DFT results

SnGe5Pb2 (Pmm2) by rSCAN -> volume 28.9 Å3/atom
cotunnite hafnium oxide (Pnma) by B3LYP -> calculated Eg (direct) 5.378 eV [measured: HfO2 (monoclinic, P21/c): smallest direct gap 5.61 eV (powder, 300 K, diffuse reflectance)]
Sc4Mn2Fe2Si3Ge (Pm), biaxial ε∥ = +1.5%, (010) plane by MACE-MPA-0 (machine-learned potential) (remark: doubtful: it relaxed to a cell whose proportions differ from the given one's by over 8%) -> strain energy Es 1.935 meV atom⁻¹, average in-plane normal stress (+ tensile, − compressive) 1.264 GPa
In5BP2As4 (P4mm) by vdW-DF-cx (remark: doubtful) -> DOS within ~0.4 eV of EF 0.400 states/eV per atom
ZrFeCo4 (F-43m), biaxial ε∥ = -3.6%, (001) plane by DFT (PBEsol) -> ρ 8.977 g/cm^3, mean nearest-neighbor separation 2.376 Å, minimum first-shell coordination distance d_min of Co 2.228 Å, distance from cobalt to the furthest atom in its first coordination sphere 2.360 Å, strain along the (001) plane normal 4.101 %
Cu2PtAl3 (P4/mmm) by EAM (force field) (remark: doubtful: it relaxed to a cell whose proportions differ from the given one's by over 8%) -> elastic constant C11 61.74 GPa, elastic constant C12 99.06 GPa, elastic constant C13 86.12 GPa, elastic constant C33 181.8 GPa, elastic constant C44 42.83 GPa
TiAlO3 (R3m) by LDA+U+SOC (remark: doubtful) -> harmonic average of the effective mass of holes over crystal directions 5.513 m_e
ScPdSn2 (P4/nmm) by optPBE-vdW -> DOS within ~0.2 eV of EF 0.558 states/eV per atom
C5H6N2O4 (P-1), +3% equibiaxial strain in (010), other strain components zero by rVV10 -> calculated bandgap 3.08 eV
CdZn4S3Te2 (Imm2) by r2SCAN meta-GGA -> CBM effective mass 0.15 m_e
Ga4As3Sb (P-4m2) by GFN1-xTB (tight binding) -> elastic constant C44 30.98 GPa, Poisson's ratio (Voigt–Reuss–Hill average) 0.317, empirical-model Hv 3.565 GPa, vL (polycrystal) 4.149 km s⁻¹, polycrystalline transverse sound velocity 2.146 km s⁻¹, Debye characteristic temperature from elastic data 243.6 K
Co2Cu2Ni (P-1), P-1 ordered phase, 61% dissimilar pairs by HSE06 hybrid DFT -> net spin moment 0.94 μB/atom
C6HF2N3O6 (C2), at 1.5 GPa by TASK (remark: doubtful) -> harmonic average of the effective mass of holes over crystal directions 3.510 m_e
RhNi3Ag2 (Amm2) by BEEF-vdW (remark: doubtful: it includes the strain energy of another functional's geometry) -> E_form 0.27 eV per atom
chalcopyrite cadmium tin phosphide by r2SCAN meta-GGA -> volume 25.5 Å3/atom
Ta3WAl12 (Immm), biaxial ε∥ = +3%, (001) plane by r2SCAN meta-GGA -> DOS within ~0.4 eV of EF 0.275 states/eV per atom, average in-plane normal stress (+ tensile, − compressive) 9.631 GPa
Ti3MoAl2 (P4/mmm), pressurized to 8 GPa by WC -> volume 15.0 Å3/atom
MgCu2WN4 (I-42m) by PET-MAD-S 1.6 (machine-learned potential) (remark: without LO-TO splitting) -> highest-frequency Γ mode without LO–TO splitting 804 cm^-1
delafossite PdCoO2 (R-3m) by vdW-DF3-opt2 -> DOS within ~0.2 eV of EF 0.181 states/eV per atom, Fermi-surface average of vF 4.694 10⁵ m/s
C7H6N4S (P-1) by PET-OMat-S+D3(BJ) (machine-learned potential) -> lowest zone-center optical phonon frequency (negative if imaginary) 37.23 cm^-1
CO2-III (Cmce), +2.4% uniaxial strain along [100] by r2SCAN-L -> CBM effective mass 0.74 m_e
MgMnTeO6 (P312), pressurized to 4 GPa by DFT (PBEsol) (remark: not the ground state) -> net spin moment 0.33 μB/atom
C10H6Br2N4 (P-1) by HSE06+D3 -> calculated bandgap 2.39 eV
W2Ta3Ni (P4/mmm) by r2SCAN meta-GGA -> ρ 16.76 g/cm^3, mean nearest-neighbor separation 2.719 Å, lattice parameter a 3.248 Å, cell parameter along the c axis 9.100 Å, average distance from the Ta site to its 12 nearest neighbors 2.941 Å
Mn2STe (I-42d) by MACE-MPA-0 (machine-learned potential) (remark: not the ground state; without LO-TO splitting) -> highest-frequency Γ mode without LO–TO splitting 256 cm^-1
MnP-type vanadium monosulfide by r2SCAN meta-GGA -> DOS within ~0.2 eV of EF 0.874 states/eV per atom
HfTi5C4 (P3m1), pressurized to 12 GPa by DFT (PBEsol) -> DOS within ~0.2 eV of EF 0.313 states/eV per atom
CdMnOS (P4/nmm), cell parameters taken from CdCoOS by DFT (PBEsol) -> DOS within ~0.2 eV of EF 0.433 states/eV per atom, spin polarization near EF -4.62 %, maximum atom-resolved spin moment 3.536 μB
KAlSe2O8 (P-3m1), pressurized to 8 GPa by DFT (PBEsol) -> threshold energy for strong absorption (10 per micrometer) 4.553 eV, optical reflectivity at a wavelength of 589 nm 9.143 %, index of refraction at 589 nm 1.867, extinction coefficient at 589 nm 0.000, index of refraction at 193 nm 1.899, extinction coefficient at 193 nm 0.457
Y2Cu4Sb5 (I4/mmm) by HSE06 hybrid DFT -> E_form -0.54 eV per atom
W5TaNi2 (P-4m2) by PET-OMat-S (machine-learned potential) (remark: without LO-TO splitting) -> highest-frequency Γ mode without LO–TO splitting 284 cm^-1
Au6Sn2Bi3Sb (Amm2), uniaxial strain ε = -1.6% along [001] by DFT (PBEsol) -> DOS within ~0.4 eV of EF 0.448 states/eV per atom, strain energy Es 3.395 meV atom⁻¹, σ (uniaxial, tension positive) -2.945 GPa